According to r2SCAN+SOC, TiHf₂N(010) surface (Immm, No. 71) (d_slab = 8.1 Å) has a surface energy σ of 2.02 J m-2. At the r2SCAN level, Cu₂BaP₄ (Fddd, No. 70) shows an atomic volume of 18.8 Å^3/atom. At the r2SCAN+D3(BJ) level, a free-standing 2D crystal of PtHf₃S₈ (P2/m, No. 10) (2-layer-thick film) shows a cleaving energy of 0.36 J m-2. According to SOGGA, SnAu₂Sr₃(101) surface (P4/mmm, No. 123) (d_slab = 3.6 Å) (remark: doubtful: it includes the strain energy of another functional's geometry) has a surface energy σ of 0.81 J m-2. According to PBEsol, LiMgLa2Rh2Si4 (C222) (remark: doubtful: it relaxed to a cell whose proportions differ from the given one's by over 8%) has an atomic volume of 17.9 Å^3/atom. At the HSE03 level, SnAu₂SrS₄ (I222, No. 23) shows a computed energy band gap of 1.66 eV. According to r2SCAN, the (110) surface of TaWN2 (Cmc21) (4.1 Å film) has a mean distance to the closest neighbouring atom of 2.045 Å, a film thickness (nucleus to nucleus) of 2.893 Å and a shortest nearest-neighbor distance of 2.006 Å. At the LDA level, AuSb(110) surface (Fm-3m, No. 225) (d_slab = 10.0 Å) shows a D(E) averaged from about 0.2 eV below to about 0.2 eV above E_F of 0.673 states/eV per atom. According to SG4, Sn₂Pd₄YMg(11-20) surface (R-3m, No. 166) (d_slab = 11.5 Å) has a computed energy band gap of 0.00 eV. At the TASK level, Au substituting for Zn in Sc3ZnAl3Si2 (P-62m) (25% Au) shows a D(E) averaged from about 0.4 eV below to about 0.4 eV above E_F of 0.423 states/eV per atom. According to PBEsol, K_Mo in MoP (P3m1, No. 156) (1-in-18 replacement) has an energy of substitution of 5.41 eV. At the HISS+SOC level, SnCdO₃ (R3c, No. 161) shows a computed energy band gap of 3.56 eV. Experiment gives SnCdO3 (Pnma) a band gap of 3.0 eV (powder). At the PBEsol level, neutral Teᵢ in Cd₂STe (P3m1, No. 156) (pure-element reservoirs, 36-atom supercell) shows a ΔE_f of 1.41 eV. According to r2SCAN+SOC, Ge_In in InLa₃Mg₂ (C2/m, No. 12) (1-in-4 replacement) has an energy of substitution of -0.41 eV. At the r2SCAN+SOC level, Cu₃ZrHf (Cmcm, No. 63) shows a D(E) averaged from about 0.2 eV below to about 0.2 eV above E_F of 0.696 states/eV per atom. According to r2SCAN, Hg₃ZnMg₄F₈ (R-3m, No. 166) has an atomic volume of 16.8 Å^3/atom. According to HSE06+D3(BJ), ThNAt (P4/nmm, No. 129) has a computed maximum gap around the Fermi energy of 3.554 eV and a computed highest occupied to lowest unoccupied eigenvalue gap of 3.554 eV. At the r2SCAN+D3(BJ)-ATM+SOC level, ZnCuPtTa(110) surface (F-43m, No. 216) (d_slab = 17.4 Å) shows a D(E) averaged from about 0.2 eV below to about 0.2 eV above E_F of 0.504 states/eV per atom. At the HSE06 level, NbAlSrO₅ (C2/c, No. 15) shows an atomic volume of 13.3 Å^3/atom. At the SCAN level, Hg₅BeTe₆(010) surface (Cm, No. 8) (d_slab = 20.2 Å) shows an ionization potential (IP) of 4.99 eV. According to SCAN+rVV10, the (010) surface of Ca2PbSnO6 (P21/c) (11.6 Å film) (remark: doubtful: it includes the strain energy of another functional's geometry) has a surface energy σ of 1.44 J m-2. At the WC level, CsGeBiBr₆(11-20) surface (P312, No. 149) (d_slab = 10.9 Å) shows an electron affinity χ of 3.49 eV. At the PBEsol level, neutral As_Mn (site 1 of 2) in MnLiAsO₅ (P-1, No. 2) (simulation box of 32 atoms) shows a total spin moment m_s of the cell of 4 μ_B and a maximum spin magnetic moment on a single atom of 2.943 μ_B. According to r2SCAN+D4, La substituting for Yb in YbAs (Fm-3m) (1 in 16) has a D(E) averaged from about 0.4 eV below to about 0.4 eV above E_F of 4.833 states/eV per atom. At the r2SCAN+D3(BJ) level, W_Hg in SnHgCu₂Te₄ (I-42m, No. 121) (1-in-4 replacement) (remark: doubtful: the moment doesn't fit the electron count, so bands are partly filled on this k-mesh) shows a total spin moment m_s of the cell of 1.331 μ_B and a maximum spin magnetic moment on a single atom of 0.850 μ_B. According to PBEsol, RhIr₂Fe (I-4m2, No. 119) has a net magnetic moment μ of 0.73 μB/atom. According to AM05, A15 PtTa₃ has a computed energy band gap of 0.00 eV. Measurements on it find a band gap of 0 eV (A15, a metal, no gap). At the PBEsol level, scheelite-type VScO₄(101) surface (d_slab = 13.2 Å) shows a surface energy σ of 0.83 J m-2. At the TASK level, Ga2SeS (Pm) (remark: doubtful) shows a conduction-band effective mass of 0.45 m₀. At the PBEsol level, AlWO₄ (P2₁/c, No. 14) shows a computed energy band gap of 0.00 eV. At the r2SCAN+SOC level, Nb_Mo in MoVSb₄ (Cm, No. 8) (1-in-6 replacement) shows a D(E) averaged from about 0.4 eV below to about 0.4 eV above E_F of 0.447 states/eV per atom. At the MS-B86bl level, neutral Hf_Zr in ZrHf₃P₄ (P3m1, No. 156) (simulation box of 32 atoms) shows a D(E) averaged from about 0.4 eV below to about 0.4 eV above E_F of 0.264 states/eV per atom.